First-principles data

intermetallic Nb3FeCu (No. 69) by PET-MAD-S 1.6 (machine-learned potential) => volume 15.9 Å³ per atom
intermetallic EuNi2In2 (No. 12) by PET-OMat-S (machine-learned potential) => volume 20.8 Å³ per atom
beryllium mercury zinc selenide BeHgZn3Se5 (No. 21), C2 order with 40% unlike pairs by r2SCAN => volume 22.8 Å³ per atom
zirconium telluride ZrTe (No. 109) by SCAN+rVV10 => volume 23.9 Å³ per atom [experimental value: ZrTe (P-6m2): volume = 23.68 Å³/atom (diffraction)]
intermetallic Mo2Co3Al (No. 194) by PBEsol => volume 12.1 Å³ per atom
intermetallic Ta4W5 (No. 139) by rev-vdW-DF2 => volume 16.7 Å³ per atom
SiSn (No. 82), +0.8% biaxial strain in the (001) plane by SevenNet-l3i5 (machine-learned potential) => volume 27.7 Å³ per atom
intermetallic HgTiPt6 (No. 123) by r2SCAN => volume 15.8 Å³ per atom
intermetallic Co6Al5Ga3 (No. 6), Pm order with 50% unlike pairs by r2SCAN => volume 12.7 Å³ per atom
intermetallic TiRuRhAl (No. 216), +2.4% biaxial strain in the (110) plane by HSE06 => volume 14.1 Å³ per atom
TaWIrCo5 (Amm2) by r2SCAN => volume 12.1 Å³ per atom
cerium copper silicide CeCu2Si2 (No. 139) by MACE-MPA-0 (machine-learned potential) => volume 16.5 Å³ per atom [experimental value: volume = 16.59 Å³/atom (198 K, diffraction)]
D022 NbPd3 (I4/mmm) by PBEsol => volume 15.0 Å³ per atom [experimental value: volume = 14.90 Å³/atom (diffraction)]
intermetallic TiCo4Al3 (No. 139) by SevenNet-l3i5 (machine-learned potential) => volume 12.0 Å³ per atom
C10H14N4NiO10 (No. 2), at 2 GPa by rVV10 => volume 8.5 Å³ per atom [experimental value: C10H14N4NiO10 (P-1) at ambient pressure: volume = 9.80 Å³/atom (296 K, diffraction)]
FePd6Ni2 (Fmmm), +2.4% biaxial strain in the (001) plane by PBEsol => volume 13.6 Å³ per atom
Mo4Au3O12 (Im-3), -2% biaxial strain in the (001) plane by PET-OMat-S (machine-learned potential) => volume 12.3 Å³ per atom
Sc4SbS3 (Pmm2) by PBEsol => volume 19.3 Å³ per atom
Hg3Mg3SSe5 (No. 156) by HSE06 => volume 27.3 Å³ per atom
barium gold bismuth phosphide Ba4Au2BiP (No. 47) by HSE06 => volume 33.4 Å³ per atom
C12H14Cl2P2O8 (No. 2) by LDA => volume 10.0 Å³ per atom
intermetallic NbAu2Co (No. 123) by PBEsol => volume 15.5 Å³ per atom
AgMnO2 (P-1) by r2SCAN => volume 12.5 Å³ per atom
cesium nickel fluoride Cs2NiF4 (No. 139) by r2SCAN+rVV10 => volume 17.9 Å³ per atom